Q: What does DFT-r2SCAN give for Nb$_5$Ge$_3$B (P6$_3$/mcm)?
A: The electron-phonon coupling parameter λ$_{ep}$ is 0.54, the Σλ_ν/λ for the three lowest phonon branches (ν = 1–3) is 7 %, the superconducting T$_c$ is 2.4 K, the T$_c$^aniso is 2.5 K, the McMillan T$_c$ is 2.7 K and the superconducting transition temperature from the Allen–Dynes formula is 2.7 K.

Task: estimate the DFT-r2SCAN result for Lu2Cu2In (P4/mbm).
Answer: electron-phonon coupling parameter λ$_{ep}$ 0.45, Σλ_ν/λ for the three lowest phonon branches (ν = 1–3) 22 %, superconducting T$_c$ 0.42 K, T$_c$^aniso 0.49 K, McMillan T$_c$ 0.49 K and superconducting transition temperature from the Allen–Dynes formula 0.50 K

In the lab, Pd7P3 (R-3) shows a superconducting temperature of 0.7 K (α, rhombohedral).
Q: What does DFT-PBEsol give for Pd$_7$P$_3$ (R$\bar{3}$)?
A: The electron-phonon coupling parameter λ$_{ep}$ is 0.51, the Σλ_ν/λ for the three lowest phonon branches (ν = 1–3) is 26 %, the superconducting T$_c$ is 0.75 K, the T$_c$^aniso is 0.79 K, the McMillan T$_c$ is 0.91 K and the superconducting transition temperature from the Allen–Dynes formula is 0.93 K.

Task: estimate the PBEsol + SOC result for Rh$_3$Te$_8$ (R$\bar{3}$).
Answer: electron-phonon coupling parameter λ$_{ep}$ 0.40, Σλ_ν/λ for the three lowest phonon branches (ν = 1–3) 15 %, superconducting T$_c$ 0.22 K, T$_c$^aniso 0.51 K, McMillan T$_c$ 0.25 K and superconducting transition temperature from the Allen–Dynes formula 0.26 K

Q: What does PBEsol + SOC give for Ba5Ga5Sn (P-6m2)?
A: The electron-phonon coupling parameter λ$_{ep}$ is 0.49, the Σλ_ν/λ for the three lowest phonon branches (ν = 1–3) is 23 %, the superconducting T$_c$ is 0.51 K, the T$_c$^aniso is 0.56 K, the McMillan T$_c$ is 0.59 K and the superconducting transition temperature from the Allen–Dynes formula is 0.60 K.

Q: What does DFT-r2SCAN give for CaGa (Cmcm)?
A: The electron-phonon coupling parameter λ$_{ep}$ is 0.59, the Σλ_ν/λ for the three lowest phonon branches (ν = 1–3) is 67 %, the superconducting T$_c$ is 1.0 K, the T$_c$^aniso is 1.9 K, the McMillan T$_c$ is 1.3 K and the superconducting transition temperature from the Allen–Dynes formula is 1.3 K.

Q: What does DFT-PBEsol give for Fe2Co (Cmmm)?
A: The electron-phonon mass enhancement parameter λ of minority-spin carriers is 0.18 and the minority-spin transport electron-phonon coupling constant is 0.19.

Task: estimate the DFT-r2SCAN result for Zn$_2$Ba$_3$Si$_4$ (C2/m).
Answer: electron-phonon coupling parameter λ$_{ep}$ 0.28, Σλ_ν/λ for the three lowest phonon branches (ν = 1–3) 10 %, superconducting T$_c$ 0.00 K, T$_c$^aniso 0.00 K, phonon-enhanced Sommerfeld coefficient 6.7 mJ/(K² mol of formula units) and density of states at the Fermi level for both spins 0.25 per eV per atom

Task: estimate the DFT-r2SCAN result for NiBaGe (Pnma).
Answer: electron-phonon coupling parameter λ$_{ep}$ 0.52, Σλ_ν/λ for the three lowest phonon branches (ν = 1–3) 11 %, superconducting T$_c$ 1.0 K, T$_c$^aniso 1.5 K, McMillan T$_c$ 1.1 K and superconducting transition temperature from the Allen–Dynes formula 1.2 K

Task: estimate the DFT-r2SCAN result for rhodium monoboride (P6$_3$/mmc).
Answer: electron-phonon coupling parameter λ$_{ep}$ 0.16, Σλ_ν/λ for the three lowest phonon branches (ν = 1–3) 52 %, superconducting T$_c$ 0.00 K, T$_c$^aniso 0.00 K, phonon-enhanced Sommerfeld coefficient 0.69 mJ/(K² mol of formula units) and density of states at the Fermi level for both spins 0.13 per eV per atom

Task: estimate the PBEsol + SOC result for MoW (Cmmm).
Answer: electron-phonon coupling parameter λ$_{ep}$ 0.34, Σλ_ν/λ for the three lowest phonon branches (ν = 1–3) 50 %, superconducting T$_c$ 0.00 K, T$_c$^aniso 0.15 K, phonon-enhanced Sommerfeld coefficient 3.1 mJ/(K² mol of formula units) and density of states at the Fermi level for both spins 0.49 per eV per atom

In the lab, Mo2C (Pbcn) shows an electron–phonon coupling constant of 0.51 (polycrystal, by McMillan's formula, inverted McMillan formula). In the lab, Mo2C (phase not stated) shows a superconducting temperature of 2.78 K (possibly carbon-deficient).
Q: What does DFT-r2SCAN give for dimolybdenum carbide (R$\bar{3}$m)?
A: The electron-phonon coupling parameter λ$_{ep}$ is 0.51, the Σλ_ν/λ for the three lowest phonon branches (ν = 1–3) is 55 %, the superconducting T$_c$ is 2.0 K, the T$_c$^aniso is 2.1 K, the McMillan T$_c$ is 2.3 K and the superconducting transition temperature from the Allen–Dynes formula is 2.4 K.

Task: estimate the DFT-r2SCAN result for In$_3$Rh$_2$Hf$_3$ (P$\bar{6}$2m).
Answer: electron-phonon coupling parameter λ$_{ep}$ 0.32, Σλ_ν/λ for the three lowest phonon branches (ν = 1–3) 21 %, superconducting T$_c$ 0.00 K, T$_c$^aniso 0.00 K, phonon-enhanced Sommerfeld coefficient 10 mJ/(K² mol of formula units) and density of states at the Fermi level for both spins 0.41 per eV per atom

Task: estimate the PBEsol + SOC result for NiAs-type rhodium monotelluride.
Answer: electron-phonon coupling parameter λ$_{ep}$ 0.65, Σλ_ν/λ for the three lowest phonon branches (ν = 1–3) 49 %, superconducting T$_c$ 2.5 K, T$_c$^aniso 2.9 K, McMillan T$_c$ 2.8 K and superconducting transition temperature from the Allen–Dynes formula 2.8 K

Q: What does DFT-r2SCAN give for full-Heusler InNi$_2$Sc?
A: The electron-phonon coupling parameter λ$_{ep}$ is 0.33, the Σλ_ν/λ for the three lowest phonon branches (ν = 1–3) is 49 %, the superconducting T$_c$ is 0.00 K, the T$_c$^aniso is 0.00 K, the phonon-enhanced Sommerfeld coefficient is 7.3 mJ/(K² mol of formula units) and the density of states at the Fermi level for both spins is 0.58 per eV per atom.

Task: estimate the DFT-PBEsol result for D019 Fe3Sn (P63/mmc).
Answer: electron-phonon mass enhancement parameter λ of minority-spin carriers 0.38 and minority-spin transport electron-phonon coupling constant 0.39